compound, space group, system, theory, remark, result, measured
Cd₃In₃P₃SSe₂, Cm, at 1 GPa, HSE06 hybrid DFT, without LO-TO splitting, highest optical phonon frequency at Γ 352 cm⁻¹, -
C₂Ti₃, P3̄m1, -, r2SCAN meta-GGA, -, ρ(300 K) 43 uOhm cm, -
zinc-blende CdS, F-43m, +1.5% uniaxial strain along [111], AM05, -, theoretical E_gap 1.0 eV, "unstrained CdS (sphalerite, F-43m): band gap = 2.42 eV (298 K)"
ordered Ga₀.₂₅Al₀.₇₅N, R3m, -, GW (G0W0@HSE06), -, theoretical E_gap 4.5 eV, "Ga0.25Al0.75N (alloy, wurtzite, P63mc): band gap = 5.25 eV (film, 300 K, deep-UV photoluminescence)"
BN, Fmm2, +1.5% shear strain between [100] and [010], r2SCAN+rVV10, -, nearest-neighbor distance averaged over all atoms 1.443 Å; shortest N–neighbor distance in the first coordination shell 1.443 Å; d_max from N to its first coordination shell 1.444 Å, -
AuI₇Pb₂, P1̄, -, DFT (PBEsol), doubtful, CBM effective mass 0.46 mₑ, -
NTaZr₃, Pm3̄m, -, SevenNet-0 (machine-learned potential), -, lowest optical phonon frequency at Γ (imaginary shown as negative) 67.10 cm⁻¹, -
C₅P₄, R3c, at 1 GPa, HSE06+D3(BJ), without LO-TO splitting, highest optical phonon frequency at Γ 1605 cm⁻¹, -
manganese disulphide (MnS₂), R3̄m, biaxially strained by +1.2% in the (0001) plane, r2SCAN meta-GGA, -, magnetization M 1.0 μB per atom, -
AlInGa2N2As2, Pm, "+4.5% biaxial strain in the (001) plane, other dimensions held", r2SCAN+SOC, -, "E(ε) − E(0) 51.90 meV atom⁻¹; average in-plane normal stress (+ tensile, − compressive) 9.693 GPa", -
Ca₂LaSi₆, P6/mmm, -, AM05+SOC, doubtful, average DOS within approximately ±0.2 eV of the Fermi level 0.557 states/eV per atom, -
NbRbSe₄Tl₂, I4̄2m, -, AM05, -, ΔH_f -0.7 eV atom⁻¹, -
CaBe3, P63/mmc, -, r2SCAN meta-GGA, doubtful: the cell and its end members may not have kept one structure, mixing energy relative to Be and Ca in the P63/mmc structure 220.8 meV atom⁻¹, -
FeOSc₃, Pm3̄m, biaxially strained by -0.5% in the (111) plane, PET-OMat-S (machine-learned potential), -, V/N 17 A^3/atom, -
MgNbRh₂, P4/mmm, -, r2SCAN meta-GGA, -, average DOS within approximately ±0.2 eV of the Fermi level 0.869 states/eV per atom; ⟨v_F⟩ 3.596 10⁵ m/s; arithmetic mean of the Voigt and Reuss shear moduli 42.35 GPa; Hill-averaged Young's modulus 115.4 GPa; C11 164.7 GPa; C12 121.6 GPa, -
Au₂GaInS₄, I4̄, -, MACE-MPA-0 (machine-learned potential), without LO-TO splitting, highest optical phonon frequency at Γ 296 cm⁻¹, -
CoIn₄IrSr₂, Amm2, -, r2SCAN meta-GGA, -, unit-cell parameter a 7.819 Å; b-axis lattice constant 4.374 Å; c-axis lattice parameter 11.17 Å; ρ 7.701 g/cm³; nearest-neighbor distance averaged over all atoms 2.799 Å, -
1T-niobium(IV) telluride, -, +0.75% uniaxial deformation along [112̄0], HSE12, -, theoretical E_gap 0.0 eV, "unstrained NbTe2 (C2/m): band gap = 0 eV (a metal, no gap)"
ScBiO4, C2/c, -, PET-OMat-S (machine-learned potential), without LO-TO splitting, highest optical phonon frequency at Γ 600 cm⁻¹, -
Nb3In, Cmmm, -, DFT (PBEsol), -, e-ph coupling constant 0.843; electronic MFP λ_e (T = 300 K) 3.395 nm, -
Y4GaN5, Immm, -, r2SCAN meta-GGA, -, lowest optical phonon frequency at Γ (imaginary shown as negative) -237.8 cm⁻¹; average electronic part of the relative permittivity 8.815; mean long-wavelength refractive index 2.969, -
CdMgSe₃Zn, Cm, -, HSE06 hybrid DFT, -, theoretical E_gap 2.2 eV, -
B₃InN₄, P4̄3m, at 12 GPa, M06-SX, -, theoretical E_gap 5.1 eV, -
NiPb4, Fmmm, -, rev-vdW-DF2, -, average DOS within approximately ±0.4 eV of the Fermi level 0.600 states/eV per atom, -